How well do first-principles methods describe Sc3TlB (Pm-3m)?

Volume: calculated: DFT (PBEsol) 19.88 Å³/atom; PET-OMAD-S (machine-learned potential) 19.82 Å³/atom; MACE-MPA-0 (machine-learned potential) 20.33 Å³/atom; PET-OMat-S (machine-learned potential) 20.66 Å³/atom; DFT (PBE) 20.65 Å³/atom; DFT (r2SCAN) 20.42 Å³/atom; DFT-LDA 19.19 Å³/atom; r2SCAN+rVV10 20.24 Å³/atom; LAK 21.16 Å³/atom; MS2 20.51 Å³/atom; optB88-vdW 20.41 Å³/atom | measured: 18.47 Å³/atom (diffraction)
Lattice constant a: calculated: DFT (PBEsol) 4.635 Å; DFT (PBE) 4.691 Å; DFT (r2SCAN) 4.674 Å | measured: 4.52 Å (antiperovskite)